DFT results

GGA-PBEsol gives monoclinic KAuPSe$_{3}$ (space group C2/m) a volume of 26.2 Å³/atom. PET-MAD-S 1.6 (machine-learned potential) predicts that trigonal RaMgSbH (space group P3m1) has a formation energy of -0.81 eV/atom. r2SCAN meta-GGA gives monoclinic BaPAs (space group P2$_{1}$/m) a density of 4.852 g/cm³, a mean distance to the nearest neighbour of 2.662 Å, a lattice constant a of 4.954 Å, a lattice constant b of 3.786 Å, a lattice constant c of 8.919 Å and a β of the conventional cell of 95.60 °. r2SCAN meta-GGA predicts that Ag3InGa2Se6 (space group C2/m) (+3% uniaxial strain along [100]) (remark: doubtful: the cells may differ in a second way, such as a distortion that only some of them made, so their differences needn't come from the stated change) has a density of states within about 0.4 eV of the Fermi level of 0.148 states/eV per atom, an energy relative to the unstrained cell of -0.676 meV/atom and a uniaxial stress, positive in tension of 0.903 GPa. SevenNet-0 (machine-learned potential) predicts that monoclinic Tl$_{2}$Cu$_{2}$SnSe$_{4}$ (space group C2/m) has a shear modulus (Hill average) of 6.85 GPa, a Young's modulus (Hill average) of 18.68 GPa, a Poisson's ratio (Hill average) of 0.364, a longitudinal speed of sound in a polycrystal of 2.107 km/s, a transverse speed of sound in a polycrystal of 0.974 km/s and an elastic Debye temperature of 112.0 K. r2SCAN meta-GGA predicts that tetragonal GdZrSb (space group I4/mmm) has a density of states within about 0.2 eV of the Fermi level of 0.657 states/eV per atom, a spin polarisation near the Fermi level of -21.48 % and a largest spin moment on one atom of 6.990 μB. Hartree-Fock predicts that C5H9Br4Hg2NO2 (space group P1) has a calculated band gap of 11.07 eV. PBEsol+SOC predicts that Ba2LuRuO6 (space group Fm-3m) has a net magnetic moment of 0.29 μB/atom. LAK gives monoclinic PtNiSi$_{2}$ (space group Pm) (under biaxial strain of -0.8% in the (001) plane) a density of states within about 0.4 eV of the Fermi level of 0.277 states/eV per atom. RS-DDH predicts that tetragonal ordered Zn$_{0.5}$Cd$_{0.5}$Te (space group P$\bar{4}$m2) (ε_[110] = -1.5%, uniaxial) has a calculated band gap of 1.53 eV. GGA-PBEsol predicts that rhombohedral CsCrTe$_{2}$ (space group R3m) (under 2 GPa pressure) has a calculated band gap of 0.61 eV. GGA-PBEsol gives Ag5Cu3 (space group Amm2) (+1.6% uniaxial strain along [010]) (remark: doubtful) an energy relative to the unstrained cell of 1.047 meV/atom. r2SCAN meta-GGA gives triclinic Al$_{5}$GaAs$_{5}$Se (space group P1) a volume of 18.5 Å³/atom. r2SCAN+D3(BJ) predicts that monoclinic C$_{10}$H$_{9}$BrClNO$_{2}$ (space group P2$_{1}$) has a mean electron effective mass of 3.70 m_e. r2SCAN meta-GGA predicts that tetragonal WGe$_{2}$ (space group I4/mmm) (under biaxial strain of +2.4% in the (110) plane) has a density of states within about 0.2 eV of the Fermi level of 0.260 states/eV per atom, a mean Fermi velocity of 4.545 10⁵ m/s, an energy relative to the unstrained cell of 23.73 meV/atom and a mean in-plane stress, positive in tension of 9.819 GPa. PET-OMat-S (machine-learned potential) gives monoclinic HfZr$_{7}$B$_{4}$N$_{4}$ (space group Cm) (remark: without LO-TO splitting) a highest zone-center phonon frequency of 737 cm-1. AM05 predicts that cubic LiBa$_{4}$Bi$_{3}$O$_{12}$ (space group Im$\bar{3}$m) (remark: doubtful: it includes the strain energy of another functional's geometry) has a formation energy of -1.78 eV/atom. PET-OMat-S (machine-learned potential) gives orthorhombic Ta$_{3}$Ti$_{3}$WIr$_{5}$ (space group Cmm2) (under 2.5 GPa pressure) a volume of 15.6 Å³/atom. WC gives monoclinic NiWO$_{4}$ (space group P2/c) (under biaxial strain of +2% in the (010) plane) a largest spin moment on one atom of 1.557 μB. In experiments on unstrained NiWO4 (P2/c), the ordered moment is 2.25 μB (single crystal, for Ni, single-crystal neutron diffraction). HSE06 hybrid DFT predicts that rhombohedral RaSrSTe (space group R3m) has a formation energy of -2.03 eV/atom. HSE06 hybrid DFT predicts that Y2Al3 (space group Cmcm) has a formation energy of -0.54 eV/atom. DFT-LDA gives rhombohedral Pb$_{5}$SnZnSe$_{7}$ (space group R3m) (uniaxial ε_[0001] = +2%, ε$_{⊥}$ = 0) a calculated band gap of 0.38 eV. EAM (force field) gives orthorhombic PtAu$_{4}$Cu$_{3}$ (space group Pmmm) a volume of 14.7 Å³/atom. GGA-PBEsol gives trigonal Nb$_{3}$Mn$_{5}$Co$_{3}$Zn (space group P3m1) a transverse speed of sound in a polycrystal of 3.335 km/s and an elastic Debye temperature of 482.6 K. GGA-PBEsol predicts that rhombohedral In$_{4}$Al$_{3}$NAs$_{6}$ (space group R3m) has a volume of 24.0 Å³/atom. B3LYP predicts that monoclinic C$_{2}$H$_{4}$N$_{4}$ (space group Cc) has a calculated smallest direct gap of 6.823 eV. PET-OMAD-S (machine-learned potential) predicts that cubic Ca$_{2}$Ta$_{2}$O$_{7}$ (space group Fd$\bar{3}$m) (under biaxial strain of -1% in the (001) plane) has a volume of 12.7 Å³/atom. Experimentally, unstrained Ca2Ta2O7 (Fd-3m) has a volume of 12.67 Å³/atom (diffraction). GGA-PBEsol gives orthorhombic Ca$_{4}$N$_{2}$Se (space group Cmcm) a formation energy of -1.21 eV/atom. r2SCAN meta-GGA gives orthorhombic Hf$_{3}$TiTa$_{4}$Si$_{4}$ (space group Amm2) (uniaxial ε_[010] = -3%, ε$_{⊥}$ = 0) a density of states within about 0.4 eV of the Fermi level of 0.449 states/eV per atom and a uniaxial stress, positive in tension of -12.64 GPa. HSE06 hybrid DFT gives K2Ti4O9 (space group C2/m) a volume of 13.4 Å³/atom. r2SCAN meta-GGA predicts that tetragonal Pd$_{5}$Cu$_{3}$ (space group P4/mmm) (shear strain of +0.75% between the [100] and [001] directions) has a calculated band gap of 0.00 eV. r2SCAN meta-GGA gives monoclinic GaBr$_{2}$I (space group C2/m) (under 4 GPa pressure) (remark: doubtful) a mean electron effective mass of 1.33 m_e.